Calculated properties

1. TaMn4Co10Ge5 (I4/m): DFT (r2SCAN) atomic volume 11.9 Å^3/atom
2. C15 ThRu2: DFT (LDA) theoretical bandgap energy 0.00 eV [observed: band gap 0 eV (a metal, no gap)]
3. tetragonal BaNi4Si4 (I4/m): DFT (r2SCAN) ΔE_f -0.47 eV/atom
4. rhombohedral TmMn4Ge2 (R-3m): DFT (r2SCAN) ΔE_f -0.39 eV/atom
5. monoclinic Cs2InBSe5 (Cc): DFT (r2SCAN) atomic volume 33.7 Å^3/atom
6. tetragonal Mn5PtSn2 (P-4m2): DFT (r2SCAN) density ρ 9.01 g/cm3, energy above the convex hull of competing phases 51 meV/atom, cohesive energy E_c 3.75 eV/atom, D(E_F) 0.47 per eV per atom
7. tetragonal tricobalt tetraoxide (I-4): r2SCAN+U ΔE_f -1.04 eV/atom [observed: Co3O4 (cubic, Fd-3m): formation enthalpy -878.6 kJ/mol (298 K)]
8. monoclinic BeHBO3 (Cc): DFT (r2SCAN) atomic volume 7.0 Å^3/atom
9. tetragonal BaCu4Al4 (I4/m), nonmagnetic calculation: DFT (r2SCAN) density ρ 5.07 g/cm3, cohesive energy E_c 3.81 eV/atom, D(E_F) 0.182 per eV per atom
10. LiBO2 (P21/c): hybrid DFT (HSE06) atomic volume 9.5 Å^3/atom [observed: volume 9.26 Å³/atom (diffraction)]
11. tetragonal TlSr2CoO5: DFT (r2SCAN) density ρ 7.09 g/cm3, cohesive energy E_c 4.70 eV/atom, D(E_F) 0.22 per eV per atom
12. hexagonal NaBaSb (P-62m): DFT (r2SCAN) net magnetic moment μ 0.00 Bohr magnetons per atom
13. trigonal Co2TiTa2Te4 (P-3m1): r2SCAN+rVV10 atomic volume 24.1 Å^3/atom
14. BeSO4 (Pc): DFT-PBE theoretical direct gap E_g^dir 6.80 eV
15. monoclinic Cs2Sc2Sn3O10 (C2/m): DFT (r2SCAN) atomic volume 15.0 Å^3/atom
16. Li2BaCu2P2 (P63/mmc): hybrid DFT (HSE06) theoretical bandgap energy 0.11 eV
17. monoclinic CrWF6 (C2/m): r2SCAN+U theoretical direct gap E_g^dir 3.16 eV
18. tetragonal SrCrO2 (P4/mmm), transition: Néel: r2SCAN+U fit to orders, Monte Carlo Néel temperature T_N from a fit to the energies of magnetic orderings 544 K
19. Li2WSe4 (I-42m): DD-r2SCANH with spin-orbit coupling DD-r²SCANH direct–fundamental gap difference E_g,dir − E_g 0.38 eV
20. orthorhombic BaPdSn2 (Cmcm): DFT (r2SCAN) ΔE_f -0.75 eV/atom
21. rhombohedral nickel metasilicate (R-3): DFT (r2SCAN) shear modulus 130.3 GPa, modulus of elasticity 332 GPa
22. orthorhombic Sr2MnO2(BO3) (Ima2): r2SCAN+U net magnetic moment μ 0.00 Bohr magnetons per atom
23. tetragonal CoZnAl2 (P4/mmm): DFT (r2SCAN) site magnetic moment (max.) 0.93 μ_B, magnetization 0.00 T, Fermi-level spin polarization magnitude 0.0 %, energy change from FM to the most stable non-FM ordering -19 meV per magnetic atom
24. Tl5Te2Cl (I4/mcm): DFT (r2SCAN) density ρ 8.16 g/cm3, cohesive energy E_c 2.59 eV/atom